Simulation summary

orthorhombic Al₆N₃P₂As (Pmm2, no. 25); GGA-PBEsol; reflectivity R(λ = 589 nm) 24.61 %; refractive index at 589 nm 2.616; k (589 nm) 0.897; refractive index at 193 nm 1.841; k (193 nm) 2.540
monoclinic Fe₃Mn₂Pt₄Ni₃ (P2/m, no. 10); r²SCAN (remark: doubtful); net spin moment 1.13 Bohr magnetons per atom
W3MoCu2Al10 (P4/mmm), +1% biaxial strain in the (001) plane; PBEsol+DMFT; computed electronic band gap 0.00 eV
triclinic silicon(IV) oxide (P1, no. 1), [100] axis strained uniaxially by -1%; non-SCC DFTB (tight binding); mean atomic volume 16.1 Å^3/atom [experiment: unstrained SiO2 (P1): volume = 14.74 Å³/atom (diffraction)]
trigonal NaLiZnS₂ (P3m1, no. 156), (0001) plane strained biaxially by +1.5%, remaining dimensions unchanged; PET-OMat-S (machine-learned potential); elastic strain energy 2.892 meV per atom; mean biaxial stress (tension positive) 1.582 GPa
tetragonal Sr₂PtH₄ (I4/mmm, no. 139); RPA@r2SCAN; formation energy per atom -0.65 eV/atom
hexagonal Zr₃ReAl₃Si₂ (P6̄2m, no. 189), [0001] axis strained uniaxially by +1%; r²SCAN; mean atomic volume 17.3 Å^3/atom
Cu3AuS2 (R32), +4.5% uniaxial strain along [0001]; GGA-PBEsol; mean atomic volume 18.7 Å^3/atom
CeVO4 (I41/a); CHGNet 0.3.0 (machine-learned potential); mean atomic volume 13.2 Å^3/atom [experiment: CeVO4 (I41/amd): volume = 14.73 Å³/atom (diffraction)]
MgRuGa (Cmcm); r²SCAN (remark: doubtful: the average over energy may be far from the value at the Fermi level itself, and can even change the other way); density of electronic states g(E) within roughly 0.2 eV on either side of the Fermi level 0.412 states/eV per atom
Ti3Mo4 (I4/mmm), on the lattice of V3Mo4; vdW-DF; density of electronic states g(E) within roughly 0.2 eV on either side of the Fermi level 1.250 states/eV per atom
A15 Cr3Pt (Pm-3n); HSE; computed electronic band gap 0.00 eV
MgCdCoAs2O8 (P1), +1.6% biaxial strain in the (001) plane; HLE17; computed electronic band gap 2.25 eV
AlGa3S4Br4 (Cm); HSE06+D3; mean first-shell distance at the Br site 2.263 Å
WAlO4 (C2/m), +1.2% biaxial strain in the (001) plane; GGA-PBEsol; elastic strain energy 3.376 meV per atom; mean biaxial stress (tension positive) 4.793 GPa
hexagonal Zr₆IrBiSb (P6̄2m, no. 189); OFR2; density of electronic states g(E) within roughly 0.4 eV on either side of the Fermi level 0.808 states/eV per atom
tetragonal Sc₂Pd₃Ag (P4mm, no. 99); r²SCAN; density of electronic states g(E) within roughly 0.2 eV on either side of the Fermi level 0.564 states/eV per atom
monoclinic Ni₂Fe₂Co₂Pd (Cm, no. 8), R3m atomic arrangement with 25% mixed pairs; HSE (remark: doubtful: the cells may be in different spin or electronic states, so their differences needn't come from the stated change); net spin moment 1.72 Bohr magnetons per atom
monoclinic C₄S₆ (P2₁/c, no. 14), -3% biaxial strain parallel to (010); rVV10; CBM effective mass 1.71 m0
monoclinic Hf₂NbTe₆ (C2/m, no. 12); r2SCAN+D3(BJ); bulk modulus 28 GPa
orthorhombic Cu₂Ni (Cmcm, no. 63); MACE-MPA-0 (machine-learned potential); formation energy per atom 0.02 eV/atom
FeTeCl7 (P1), at 2 GPa; r2SCAN0; computed electronic band gap 4.01 eV
tetragonal LaCdIn₂Al₄ (P4/mmm, no. 123), [110] axis strained uniaxially by -1.5%; mBEEF; density of electronic states g(E) within roughly 0.2 eV on either side of the Fermi level 0.325 states/eV per atom; elastic strain energy 0.842 meV per atom; applied uniaxial stress (σ > 0 for tension) -0.765 GPa
monoclinic C₇H₆N₂ (P2₁, no. 4), at 1.5 GPa; SCAN+rVV10; CBM effective mass 2.73 m0